DFT results

thoreaulite (Ta₂SnO₆); MACE-MPA-0 (machine-learned potential); heat of formation: -2.70 eV per atom
Cd2Ge2P3As in C2; HSE; V/N: 23.1 Å^3/atom
Ca₂Pt₆Pd₂P in No. 8, gold substitutional on platinum (8-fold site), 1 in every 18 substituted; HSE12s; mean density of states in a window of roughly ±0.4 eV centred on EF: 0.352 states/eV per atom
YGaAl₂ in No. 123; LDA (VWN); mean density of states in a window of roughly ±0.4 eV centred on EF: 0.347 states/eV per atom
CuAlSe₂ in No. 160; HSE (remark: doubtful); theoretical band gap: 0.22 eV [observed: CuAlSe2 (phase not stated): band gap = 2.72 eV (78 K, direct, A transition, absorption)]
CaAg₆Ga₄ in No. 187, zinc substitutional on gallium (10-fold site), Zn doping level: 12.5%; r²SCAN; mean density of states in a window of roughly ±0.4 eV centred on EF: 0.330 states/eV per atom
Ca₂NF (001) in No. 227, 7.4 Å slab; GGA-PBEsol; theoretical Eg (direct): 1.353 eV
PtSTe in Pm; r2SCAN+D3(BJ); unit-cell edge length a: 6.550 Å; cell length b: 3.783 Å; c-axis length: 10.63 Å
VMoN (100) in No. 129, 7.2 Å slab; vdW-DF2; net spin moment: 0.10 μ_B/atom
TlFeBr₃ (010) in No. 62, 7.6 Å slab; GGA-PBEsol; EA: 4.45 eV
Zr4GeSi in P4/mcc; WC; mean density of states in a window of roughly ±0.4 eV centred on EF: 0.608 states/eV per atom
Ti₂WAl (110) in No. 123, 11.4 Å slab; r²SCAN; mean distance to the closest neighbouring atom: 2.699 Å; film thickness measured between the outermost atomic centers: 9.269 Å; shortest interatomic distance: 2.618 Å
Ti₂GaN (112̄0) in No. 160, 5.9 Å slab; HISS; vacuum work function: 3.30 eV
BaCu2Se2 in Pnma, (001) surface, 21.3 Å film; HSE; theoretical Eg (direct): 1.632 eV [observed: bulk BaCu2Se2 (Pnma): band gap = 1.63 eV (diffuse reflectance)]
Mg₃Y₃PtSi₂ (101̄0) in No. 189, 18.6 Å slab; GGA-PBEsol; surface energy γ: 1.41 J/m^2
Li2BaSiSTe3 in Cm; PET-OMat-S (machine-learned potential); Hill-averaged shear modulus GH: 11.61 GPa; Young's modulus (Voigt–Reuss–Hill average): 30.32 GPa; highest phonon frequency at q = 0 for the cell used in the calculation: 477.4 cm⁻¹; Poisson's ratio (Voigt–Reuss–Hill average): 0.306; longitudinal sound speed in the polycrystalline material: 3.181 km/s; transverse acoustic velocity vT in polycrystalline form: 1.682 km/s